First-principles data

Crystal & Space group & Case & Theory & Remark & Atomic volume [Å^3/atom] & experiment \\
\hline
foordite (tin niobate) & - & -1.2% [100] uniaxial strain & r2SCAN & - & 13 & unstrained SnNb2O6 (C2/c): volume = 12.87 Å³/atom (diffraction) \\
iridium pernitride (IrN$_{2}$) & P2$_{1}$/c, No. 14 & -2.4% biaxial strain parallel to (010) & r2SCAN & - & 9 & - \\
MgCaSi$_{2}$N$_{4}$ & I$\bar{4}$, No. 82 & - & PBEsol & - & 11 & - \\
InAgTi & F$\bar{4}$3m, No. 216 & - & r2SCAN & - & 21 & - \\
Ag$_{2}$RuW & Cmcm, No. 63 & - & r2SCAN & - & 16 & - \\
B$_{2}$Al$_{2}$NP$_{3}$ & C2, No. 5 & - & r2SCAN & - & 13 & - \\
Zn$_{4}$MgSe$_{3}$Te$_{2}$ & R3m, No. 160 & -2% biaxial strain parallel to (0001) & HSE06 & - & 26 & - \\
In4GaAl3As8 & I-4m2 & - & PBEsol & - & 25 & - \\
RhMo & Cmmm, No. 65 & - & MACE-MPA-0 (machine-learned potential) & - & 15 & - \\
Mg$_{4}$Cl$_{3}$FAt$_{4}$ & I$\bar{4}$2m, No. 121 & - & rVV10 & - & 28 & - \\
Mo$_{3}$V & P4/mmm, No. 123 & - & vdW-DF3-opt2 & - & 15 & - \\
AlGa$_{2}$P$_{2}$As & Imm2, No. 44 & +1% biaxial strain parallel to (010) & GFN1-xTB (tight binding) & - & 23 & - \\
rhombohedral AlBiO$_{3}$ & - & +1.6% biaxial strain parallel to (11$\bar{2}$0) & MACE-MPA-0+D3(BJ) (machine-learned potential) & - & 12 & - \\
InNaTe$_{2}$ & I4/mcm, No. 140 & - & PBEsol & - & 30 & volume = 31.53 Å³/atom (diffraction) \\
Sc2ZnSnO6 & R3 & +2% uniaxial strain along [0001] & rigid-ion Morse (force field) & - & 12 & - \\
cubic perovskite BaNbO3 & Pm-3m & - & LDA & - & 13 & volume = 13.18 Å³/atom (diffraction) \\
φ-In$_{2}$Ag & I4/mcm, No. 140 & at a pressure of 2 GPa & r2SCAN & - & 22 & In2Ag (I4/mcm) at ambient pressure: volume = 22.17 Å³/atom (diffraction) \\
L10 MnPd & P4/mmm & - & optB88-vdW & not the ground state & 15 & volume = 14.84 Å³/atom (diffraction) \\
Ta$_{2}$BaAs$_{2}$O$_{11}$ & R$\bar{3}$m, No. 166 & - & r2SCAN & - & 16 & - \\
RhSrGe$_{3}$ & I4mm, No. 107 & at a pressure of 7.5 GPa & r2SCAN & - & 19 & - \\
SnGaCa$_{2}$ & P4/mmm, No. 123 & - & OFR2 & - & 26 & - \\
AgRb$_{5}$C$_{2}$O$_{6}$F$_{2}$ & Pm, No. 6 & - & HISS+SOC & - & 19 & - \\
Pt$_{2}$NbMg & Cmmm, No. 65 & - & r2SCAN & - & 16 & - \\
ZrZn5 & Cmmm & - & HISS & - & 16 & - \\
Sn$_{2}$Ni$_{2}$CaO$_{7}$ & I4/mmm, No. 139 & - & SevenNet-0 (machine-learned potential) & not the ground state & 12 & - \\
Bi$_{3}$Au$_{4}$AgBa$_{2}$ & P$\bar{4}$m2, No. 115 & - & PBEsol & - & 27 & - \\
PtLaAsO & P4/nmm, No. 129 & - & PBEsol & - & 18 & - \\
ZnRh$_{2}$Ru & P4/mmm, No. 123 & - & rev-vdW-DF2 & - & 14 & - \\
CaSr$_{3}$Sb$_{4}$N$_{4}$ & Cm, No. 8 & - & HSE06 & - & 23 & - \\
SrNi2Al9 & P6/mmm & - & HSE06 & - & 17 & - \\
Ga$_{2}$AlP$_{2}$Sb & Cm, No. 8 & -1% biaxial strain parallel to (100) & PET-OMAD-S (machine-learned potential) & - & 22 & - \\
cesium aluminum molybdate (CsAlMo$_{2}$O$_{8}$) & P$\bar{3}$m1, No. 164 & - & HSE06 & - & 19 & volume = 17.87 Å³/atom (diffraction) \\